DFT results

Calculations on orthorhombic Mg3HgSe2Te2 (space group #38) with B1WC yield a cell volume per atom of 29.7 Å^3/atom.
Calculations on monoclinic RbLi2AcBi2 (space group #12) with r2SCAN meta-GGA yield a cell volume per atom of 33.8 Å^3/atom.
Calculations on tetragonal WRh4Pt4 (space group #139) with MACE-MPA-0 (machine-learned potential) yield a cell volume per atom of 15.0 Å^3/atom.
With DFT (PBEsol), we obtain for rhombohedral Ta2RuNiSi2 (space group #160) a cell volume per atom of 15.8 Å^3/atom.
With DFT (PBEsol), we obtain for VSbRh6 (space group P4/mmm) a cell volume per atom of 14.2 Å^3/atom.
With DFT (PBEsol), we obtain for Fe3RuCoNi2 (space group Amm2) a cell volume per atom of 11.3 Å^3/atom.
Calculations on monoclinic Zn3SSe2 (space group #9) with r2SCAN meta-GGA yield a cell volume per atom of 21.6 Å^3/atom.
Calculations on InGa5Sb3Bi3 (space group Pmm2) with r2SCAN meta-GGA yield a cell volume per atom of 31.5 Å^3/atom.
With r²SCAN+rVV10, we obtain for orthorhombic Zr2Sc4CoBi2 (space group #38) a cell volume per atom of 22.0 Å^3/atom.
Calculations on columbite TiO2 with Buckingham (force field) yield a cell volume per atom of 10.0 Å^3/atom. As measured, TiO2 (P42/mnm) has a volume of 10.41 Å³/atom (diffraction).
With r2SCAN meta-GGA, we obtain for Ti3MoIr (space group Cmcm) a cell volume per atom of 15.5 Å^3/atom.
Calculations on monoclinic Ta3NbNi4Si4 (space group #6) with SevenNet-l3i5 (machine-learned potential) yield a cell volume per atom of 13.6 Å^3/atom.
With AM05, we obtain for cubic Sr4Ag3AuBi4 (space group #215) a cell volume per atom of 30.0 Å^3/atom.
Calculations on hexagonal RuB (space group #187) with SevenNet-0 (machine-learned potential) yield a cell volume per atom of 10.4 Å^3/atom.
With r2SCAN meta-GGA, we obtain for MAX-phase Ti2GaN a cell volume per atom of 12.9 Å^3/atom.
With r2SCAN meta-GGA, we obtain for rhombohedral VB3 (space group #166) a cell volume per atom of 7.8 Å^3/atom.
Calculations on Au3In5Sb (space group Imm2) with DFT (PBEsol) yield a cell volume per atom of 23.7 Å^3/atom.
With HSE06 hybrid DFT, we obtain for tetragonal AgCuIn2S4 (space group #121) a cell volume per atom of 23.0 Å^3/atom.
With PET-OMat-S (machine-learned potential), we obtain for MgZnLa2Sn2 (space group Immm) a cell volume per atom of 27.8 Å^3/atom.
Calculations on monoclinic Zn3HgS2Se2 (space group #5) with MACE-MPA-0 (machine-learned potential) yield a cell volume per atom of 23.5 Å^3/atom.
With HSE06 hybrid DFT, we obtain for monoclinic Y6CoNiTe2 (space group #6) a cell volume per atom of 26.0 Å^3/atom.
With PET-OMat-S (machine-learned potential), we obtain for monoclinic AlSc2InN4 (space group #10) a cell volume per atom of 11.2 Å^3/atom.
Calculations on Al3GaTi2O10 (space group Cm) with MACE-MPA-0 (machine-learned potential) yield a cell volume per atom of 10.7 Å^3/atom.
With DFT (PBEsol), we obtain for orthorhombic Rh4Pd (space group #71) a cell volume per atom of 13.7 Å^3/atom.
With DFT (PBEsol), we obtain for monoclinic Pd2Zn3Al2 (space group #12) a cell volume per atom of 14.0 Å^3/atom.
With rev-vdW-DF2, we obtain for monoclinic PtTa2S6 (space group #12) a cell volume per atom of 19.2 Å^3/atom.
With r2SCAN meta-GGA, we obtain for orthorhombic LaCN2F (space group #63) a cell volume per atom of 13.3 Å^3/atom.
With r2SCAN meta-GGA, we obtain for triclinic LiCuHPS4 (space group #1) a cell volume per atom of 18.0 Å^3/atom.
Calculations on tetragonal Hf2MoRu (space group #123) with r2SCAN meta-GGA yield a cell volume per atom of 17.5 Å^3/atom.
With HSE06 hybrid DFT, we obtain for SrCa3Ge2S8 (space group C2) a cell volume per atom of 25.8 Å^3/atom.
With mBEEF, we obtain for cubic Sr2TiSnO6 (space group #225) a cell volume per atom of 12.8 Å^3/atom.
With r2SCAN meta-GGA, we obtain for monoclinic SrTiO3 (space group #11) a cell volume per atom of 16.4 Å^3/atom. Measurements on SrTiO3 (Pm-3m) find a volume of 11.91 Å³/atom (diffraction).